First-principles data

crystal, space group, case, theory, result, experiment
wurtzite CdS, -, -, B3LYP, formation energy -0.83 eV atom⁻¹, "formation enthalpy = -34.5 kcal/mol (α, wurtzite, 298 K)"
omeiite (OsAs2), Pnnm, on the r2SCAN structure, LC-ωPBE, computed band gap Eg 5.48 eV, "optical gap = 0.9 eV (at 300 K, by optical reflection, on a polycrystal)"